DFT results

## L11 CoPt, AFM, alternating (11-20) planes
DFT (PBE) results
DOS near E_F (about ±0.4 eV): 1.825 states/eV per atom
largest single-site spin moment (m_max): 1.513 μB
lab value: CoPt (P4/mmm): ordered moment = 1.7 μB (powder, for Co, neutron diffraction)

## In3NSb2 [P3m1]
DFT (PBE) results
volume: 30 A^3/atom

## W2CO [Cc], at 6 gigapascals
DFT (PBE) results
calculated band gap: 0.0 eV

## ZnI2O6 [P21], (001) biaxial strain, ε = +1.5%
PET-MAD-S 1.6 (machine-learned potential) results
E(ε) − E(0): 1.264 meV atom⁻¹
⟨σ_∥⟩ (tension positive): 0.891 GPa

## K2TaCl6 [Fm-3m], uniaxially strained by +1% along [110]
DFT (r2SCAN) results
DOS near E_F (about ±0.2 eV): 0.842 states/eV per atom
E(ε) − E(0): 0.149 meV atom⁻¹
tension-positive uniaxial stress: 0.220 GPa

## B11 TiAg [P4/nmm], +1.5% uniaxial strain along [001]
DFT (PBEsol) results
calculated band gap: 0.0 eV

## FePtPdNi [P2/m]
PET-OMat-S (machine-learned potential) results
lowest optical phonon frequency at Γ (imaginary shown as negative): 48.90 cm^-1

## WMoS3Se [P3m1], +1% biaxial strain in the (0001) plane
GW (G0W0@LDA) results
remark: doubtful
calculated band gap: 1.3 eV

## Ga2AsBi [R3m]
PBE+D3 results
calculated band gap: 0.0 eV

## MoS2, sheet, under an in-plane biaxial strain of +1.6%
hybrid DFT (HSE06) results
calculated minimum vertical band gap: 2.096 eV

## BaPbZr2O6 [I-42m]
DFT (r2SCAN) results
remark: doubtful
CBM effective mass: 0.49 m₀

## HfZrGe2O8 [I-4]
MACE-MPA-0 (machine-learned potential) results
volume: 11 A^3/atom

## BaSrHf2O6 [P4/mmm], uniaxially strained by +1% along [110]
DFT (r2SCAN) results
lattice parameter a: 4.148 Å
cell parameter along the c axis: 8.256 Å
calculated density: 7.926 g/cm^3
avg. NN distance r_NN: 2.230 Å
minimum distance from Hf to its nearest neighbors: 2.037 Å
maximum first-shell Hf–neighbour separation r_max: 2.091 Å

## LiZnP [F-43m]
r2SCAN+rVV10 results
volume: 15 A^3/atom
lab value: volume = 16.08 Å³/atom (diffraction)

## VS2, sheet
DFT (PBEsol) results
in-plane ⟨Y_2D⟩: 96.09 N/m

## HfCoSi2 [Pmmm]
DFT (PBE) results
volume: 14 A^3/atom

## orthorhombic LaInO3 [Pnma], +2% biaxial strain in the (001) plane
DFT (PBE) results
lattice parameter a: 6.131 Å
b-axis length: 8.513 Å
cell parameter along the c axis: 5.659 Å
calculated density: 6.784 g/cm^3
avg. NN distance r_NN: 2.238 Å
minimum distance from In to its nearest neighbors: 2.187 Å
lab value: LaInO3 (Pnma): a = 5.938, b = 8.214, c = 5.723 Å (295 K, X-ray diffraction, on the paper's own axes)

## Pb2CGe [P3m1], at 4 gigapascals
rev-vdW-DF2 results
volume: 23 A^3/atom

## GeSi5N8 [Pm]
HSE06@PBE results
calculated band gap: 5.4 eV

## In2GaAl2P5 [Cm]
GFN1-xTB (tight binding) results
arithmetic mean of the Voigt and Reuss shear moduli: 33.07 GPa
VRH Young's modulus: 85.88 GPa
Poisson's ratio (Voigt–Reuss–Hill average): 0.298
empirically estimated Vickers hardness: 4.994 GPa
isotropic aggregate V_P: 5.641 km s⁻¹
polycrystalline shear wave velocity: 3.024 km s⁻¹

## PtPd2NiGe4 [Pm], (001) biaxial strain, ε = -1.5%
DFT (r2SCAN) results
volume: 15 A^3/atom

## V2SSe3 [P3m1], (0001) biaxial strain, ε = -1%
PBE+D3(BJ) results
calculated band gap: 0.0 eV

## Nb2CN [Amm2]
DFT (PBEsol) results
formation energy from the elements: -0.9 eV atom⁻¹

## CoNiGe2 [Pmc21], (100) biaxial strain, ε = -2%
CHGNet 0.3.0 (machine-learned potential) results
volume: 13 A^3/atom